Simulation summary

Calculations on magnesium hafnium oxide (MgHfO3) (R-3, rhombohedral) with r2SCAN+D3(BJ) yield an average volume per atom of 11 A^3/atom.

With DFT (PBEsol), we obtain for intermetallic Sc2ZrPd3 (P4/mmm, tetragonal) an average volume per atom of 18 A^3/atom.

With r2SCAN meta-GGA, we obtain for tantalum tungsten carbide (Ta4WC5) (I4/mmm, tetragonal) an average volume per atom of 11 A^3/atom.

Calculations on zinc ruthenium oxide (Zn4RuO6) (R-3c, rhombohedral) with r2SCAN meta-GGA yield an average volume per atom of 12 A^3/atom.

With DFT (PBEsol), we obtain for intermetallic IrAl2 (Cmcm, orthorhombic) an average volume per atom of 15 A^3/atom.

Calculations on titanium chloride (TiCl2) (Cm, monoclinic) with rev-vdW-DF2 (remark: doubtful: it relaxed to a cell whose proportions differ from the given one's by over 8%) yield an average volume per atom of 19 A^3/atom.

Calculations on intermetallic CaAgCu2Ni2 (Imm2, orthorhombic) with DFT-LDA yield an average volume per atom of 14 A^3/atom.

With DFT-LDA, we obtain for Br2OV (Immm, orthorhombic) an average volume per atom of 20 A^3/atom.

Calculations on GeMn2NV (I4/mcm, tetragonal) with BEEF-vdW (remark: doubtful) yield an average volume per atom of 11 A^3/atom.

Measurements on KCuTe (P63/mmc) find a volume of 28.57 Å³/atom (diffraction). With PET-OMat-S+D3(BJ) (machine-learned potential), we obtain for potassium copper telluride (KCuTe) (P63/mmc, hexagonal) an average volume per atom of 27 A^3/atom.

With r2SCAN meta-GGA, we obtain for titanium platinum silicide (TiPt3Si6) (P3m1, trigonal) an average volume per atom of 16 A^3/atom.

Calculations on MoCr (Fd-3m) with DFT (PBEsol) yield an average volume per atom of 13 A^3/atom.

Calculations on GeHgO3 (R-3c, rhombohedral) with PBEsol+D3 yield an average volume per atom of 11 A^3/atom.

Calculations on intermetallic NbAl2W12 (I4/m, tetragonal) with r2SCAN+SOC yield an average volume per atom of 16 A^3/atom.

With PET-OMat-S (machine-learned potential), we obtain for intermetallic Sc4ZrRh5 (P4/mmm, tetragonal) an average volume per atom of 17 A^3/atom.

With MEAM (force field), we obtain for intermetallic CrMn2Ni (P4/mmm, tetragonal) an average volume per atom of 12 A^3/atom.

Calculations on ZrTiMo2C4 (C2/m) with DFT-LDA yield an average volume per atom of 10 A^3/atom.

Calculations on Bi2CoHfSc3Zr2 (Amm2, orthorhombic) with HSE06 hybrid DFT yield an average volume per atom of 22 A^3/atom.

With mBEEF, we obtain for yttrium rhodium telluride (YRhTe) (F-43m, cubic) an average volume per atom of 22 A^3/atom.

With DFT (PBEsol), we obtain for Ge2Se3Sn2Te (Cm, monoclinic) an average volume per atom of 25 A^3/atom.

Calculations on Mn8Co4SiGe3 (P-43m) with DFT (PBEsol) yield an average volume per atom of 11 A^3/atom.

With r2SCAN meta-GGA, we obtain for intermetallic TaNb5Ru6 (Immm, orthorhombic) an average volume per atom of 16 A^3/atom.

With r2SCAN meta-GGA, we obtain for intermetallic IrRhSn (Pnma, orthorhombic) an average volume per atom of 16 A^3/atom.

Calculations on Nb4Ni2S8SeTe3 (P1, triclinic) with r2SCAN+D3(BJ) yield an average volume per atom of 21 A^3/atom.